First-principles data

formula; symmetry; system; lab value; functional; remark; result
Mo3Au2; I4/mmm, tetragonal; -; -; SevenNet-l3i5 (machine-learned potential); -; "elastic stiffness coefficient c44 66.14 GPa; Poisson's ratio (Voigt–Reuss–Hill average) 0.409"
Mg3Zn2O5; Immm, orthorhombic; 2 GPa; -; r2SCAN; -; calculated minimum vertical band gap 3.839 eV
Ge3Si2C3; Fmm2, orthorhombic; -; -; r2SCAN+rVV10; -; calculated E_g 0.47 eV
Mg3Ir2RhSn3; P-62m, hexagonal; -; -; r2SCAN; -; calculated E_g 0.00 eV
Hf2TiSiO8; I-4m2, tetragonal; 9 GPa; -; r2SCAN; -; "minimum optical phonon frequency ω_min at the Γ point (imaginary modes negative) 72.44 cm-1; mean phonon thermal conductivity κ_ph at a temperature of 300 K 5.403 W/m-K; in-plane (⊥ c) lattice thermal conductivity at 300 K 5.473 W/m-K; κ_L,c(300 K) 5.262 W/m-K; mean phonon thermal conductivity κ_ph at 300 K, excluding phonon-isotope scattering 5.415 W/m-K"
Na2HOCl; P21/m, monoclinic; -; -; r2SCAN; doubtful; hole effective mass (harmonic mean over directions) 2.243 m0
NiSiP; F-43m; -; -; SOGGA11; -; "D(E) averaged from about 0.2 eV below to about 0.2 eV above E_F 0.625 states/eV per atom; ⟨v_F⟩ 5.165 10⁵ m/s"
ZrCuPdAu; Pmmm; -; -; r2SCAN; -; "D(E) averaged from about 0.2 eV below to about 0.2 eV above E_F 1.020 states/eV per atom; ⟨v_F⟩ 2.991 10⁵ m/s"
KSr2Nb3O10; P4/mmm; -; -; r2SCAN; without LO-TO splitting; maximum zone-center phonon frequency (no LO-TO splitting) 946 cm-1
δ3-molybdenum mononitride; -; -; band gap = 0 eV (a metal, no gap); optB86b-vdW; -; calculated E_g 0.00 eV
tin(IV) oxide; Pnma, orthorhombic; -; SnO2 (P42/mnm): band gap = 3.6 eV (bulk); GW (G0W0@PBEsol); -; calculated E_g 2.53 eV
Y3Ni2Ag; P4/mmm, tetragonal; -; -; SCAN; -; D(E) averaged from about 0.2 eV below to about 0.2 eV above E_F 0.712 states/eV per atom
La2Pt; I4/mcm; -; -; vdW-DF-cx; -; calculated E_g 0.00 eV
Rb2CaCd2Te4; C2/m, monoclinic; -; -; evGW0@PBEsol; -; calculated minimum vertical band gap 2.373 eV
cubic perovskite AgZnF3; -; -; -; r2SCAN; -; calculated E_g 2.04 eV
Ba3TiZr2O9; P-3m1, trigonal; -; -; PBEsol; doubtful; hole effective mass (harmonic mean over directions) 1.206 m0
dicobalt germanide; Fm-3m, cubic; -; -; PET-OMat-S (machine-learned potential); -; maximum zone-centre phonon frequency ω_max of the modelled cell 297.1 cm-1
K2BaMo2O8; R-3m; -; -; r2SCAN; -; electron band mass 2.60 m0
Ga4Sb3P; P-43m, cubic; -; -; PBEsol; -; minimum optical phonon frequency ω_min at the Γ point (imaginary modes negative) 56.22 cm-1
Na2AsF5; I4mm, tetragonal; -; -; PET-MAD-S 1.6 (machine-learned potential); -; formation energy per atom -2.53 eV/atom
SrAg2Se2; I4/mmm; -; -; LDA; -; median optical excitation energy 3.313 eV
B2 cobalt monoaluminide; Pm-3m, cubic; -; -; HISS; without LO-TO splitting; maximum zone-center phonon frequency (no LO-TO splitting) 353 cm-1
In2Se; P-3m1; on the lattice of In2Te; -; HSE12s; -; "D(E) averaged from about 0.2 eV below to about 0.2 eV above E_F 0.179 states/eV per atom; ⟨v_F⟩ 5.887 10⁵ m/s"
Rb2TlAsO4; Imm2; -; -; LDA; -; calculated minimum vertical band gap 3.424 eV